Simulation summary

PbHf3C (space group Cmcm, no. 63)
functional: DFT (PBEsol)
θD from the mean sound velocity: 285.3 K

Al3Pd (space group P2_1/m, no. 11)
functional: DFT (PBEsol)
V/N: 15.4 A^3/atom

Pd5Ag3 (space group Cmmm), -0.8% uniaxial strain along [010]
functional: DFT (PBEsol)
density of states N(E) averaged over approximately EF ± 0.2 eV: 0.838 states/eV per atom
strain energy: 0.291 meV per atom
uniaxial stress σ (positive in tension): -0.702 GPa

Ge2Si5C (space group Cmm2, no. 35)
functional: HSE06 hybrid DFT
computed energy gap: 0.00 eV

Y2La2O4TeSe (space group Amm2, no. 38), -1% (001) biaxial strain
functional: GAM
direction-averaged optical dielectric constant: 6.997
n∞ (orientational average): 2.645

SnAu2MgBa (space group I-4m2, no. 119)
functional: DFT (PBEsol)
C33: 81.56 GPa
C44: 26.19 GPa
Poisson's ratio (Hill): 0.359
aggregate compressional wave velocity VP: 3.165 km/s
polycrystalline shear wave velocity: 1.483 km/s
θD from the mean sound velocity: 170.3 K

In2CuAgNi2 (space group P3m1, no. 156), -2% (11-20) biaxial strain
functional: HSEsol
density of states N(E) averaged over approximately EF ± 0.2 eV: 0.320 states/eV per atom
avg. in-plane stress (+ = tension): -4.425 GPa

SbNTe (space group P2_1/c, no. 14)
functional: GW (G0W0@r2SCAN)
computed minimum vertical band gap: 1.579 eV

Cs2CaMgP2 (space group P-4m2)
functional: r2SCAN meta-GGA
remark: doubtful
harmonic mean of the directional hole effective masses: 1.857 m₀

AlZnCa (space group C2/m, no. 12)
functional: DFT (PBEsol)
density of states N(E) averaged over approximately EF ± 0.2 eV: 0.473 states/eV per atom
G_VRH: 35.40 GPa
Young's modulus (Voigt–Reuss–Hill average): 87.14 GPa
Drude ħω_p (rms average over x, y and z): 4.241 eV
directionally averaged resistivity–mean free path product: 16.43 10⁻¹⁶ Ω m²
Poisson's ratio (Hill): 0.231

ordered InP0.25As0.25Sb0.5 (space group Pmm2, no. 25), +0.5% (001) biaxial strain
functional: r2SCAN meta-GGA
strain energy: 0.335 meV per atom
avg. in-plane stress (+ = tension): 0.350 GPa

Au2VNb2 (space group I4/mmm, no. 139)
functional: DFT-LDA
V/N: 16.1 A^3/atom

delafossite CuGaO2 (space group R-3m), +1% biaxial strain in the (10-10) plane
functional: DFT (PBEsol)
computed minimum vertical band gap: 1.541 eV
expt.: CuGaO2 (Pna21): optical gap = 1.47 eV (at an unstated temperature, by diffuse reflectance, on a powder)

Sn2YLa (space group P4/mmm, no. 123), cell parameters taken from LaYAl2
functional: LDA (VWN)
density of states N(E) averaged over approximately EF ± 0.2 eV: 1.291 states/eV per atom
Fermi-surface average of vF: 3.075 10⁵ m/s

Ru2SrSi2 (space group I4/mmm, no. 139)
functional: HSE03
density of states N(E) averaged over approximately EF ± 0.2 eV: 0.196 states/eV per atom
G_VRH: 69.79 GPa
Young's modulus (Voigt–Reuss–Hill average): 161.3 GPa
C11: 249.5 GPa
C12: 70.42 GPa
C13: 29.25 GPa

MoHgF6 (space group R-3m, no. 166)
functional: HISS
computed minimum vertical band gap: 1.478 eV

Sb4GaNAs4 (space group I-4, no. 82), cell parameters taken from In4GaNAs4
functional: MVS
density of states N(E) averaged over approximately EF ± 0.2 eV: 0.311 states/eV per atom

SnBaSeO6 (space group P312, no. 149)
functional: MVS
computed minimum vertical band gap: 3.568 eV

MoGa2Al (space group I4/mmm)
functional: HSE06 hybrid DFT
V/N: 14.8 A^3/atom

KGaSnSeS3 (space group P1)
functional: AM05
harmonic mean of the directional hole effective masses: 1.059 m₀

La2Fe2AlSiC (space group Cm)
functional: DFT-LDA
remark: doubtful: it includes the strain energy of another functional's geometry
mixing energy relative to La2Fe2Al2C and La2Fe2Si2C in the C2/m structure: -11.29 meV per atom

LuBrI2 (space group P2_1/m, no. 11), -1.5% (010) biaxial strain
functional: r2SCAN0
computed minimum vertical band gap: 4.503 eV

BiVO5 (space group C2/c, no. 15), +1.5% (001) biaxial strain
functional: r2SCAN meta-GGA
V/N: 16.1 A^3/atom

ZrO2 (zirconia) (space group P4_2/nmc, no. 137)
functional: r2SCAN+D3(BJ)
direction-averaged optical dielectric constant: 5.085
n∞ (orientational average): 2.255
extraordinary minus ordinary refractive index: -0.124
expt.: electronic permittivity = 4.9 (tetragonal, average over directions); ZrO2 (baddeleyite, P21/c): size of the birefringence = 0.07 (single crystal, at 589 nm); ZrO2 (tetragonal, P42/nmc): refractive index = 2.05 (film, visible region, approximate)

ordered In0.5Al0.5As0.75Sb0.25 (space group R3m, no. 160), uniaxial ε_[1-100] = +3%, ε⊥ = 0
functional: r2SCAN meta-GGA
strain energy: 7.680 meV per atom
uniaxial stress σ (positive in tension): 2.938 GPa

Ag2InAlSe4 (space group I-4)
functional: optB86b-vdW
remark: doubtful: it includes the strain energy of another functional's geometry
formation energy per atom: -0.47 eV/atom

CuPS3 (space group P4_2/mnm, no. 136), at a pressure of 6 GPa
functional: r2SCAN meta-GGA
remark: without LO-TO splitting
top zone-centre optical mode: 592 cm⁻¹

ordered Rb0.25K0.25Na0.5Mg0.25Zn0.75P (space group Cm, no. 8)
functional: PET-OMAD-S (machine-learned potential)
G_VRH: 19.02 GPa
Young's modulus (Voigt–Reuss–Hill average): 46.75 GPa
highest Γ-point phonon frequency of the simulation cell: 339.9 cm⁻¹
mixing energy relative to K2Na2MgZn3P4 and Rb2Na2MgZn3P4 in the Fmm2 structure: 2.558 meV per atom
Poisson's ratio (Hill): 0.229
aggregate compressional wave velocity VP: 4.089 km/s

BiCdInBr2Cl4 (space group C2, no. 5)
functional: r2SCAN+SOC
CBM effective mass: 1.17 m₀

AlCo7 (space group Fm-3m, no. 225)
functional: PET-OMat-S (machine-learned potential)
remark: without LO-TO splitting
top zone-centre optical mode: 364 cm⁻¹

RuFrCl6 (space group R-3, no. 148)
functional: HSE06 hybrid DFT
remark: not the ground state
maximum local spin moment: 2.042 μ_B

CdPb4S5 (space group R-3m, no. 166), cell parameters taken from Pb4CdSe5
functional: GW (G0W0@PBE)
computed minimum vertical band gap: 0.986 eV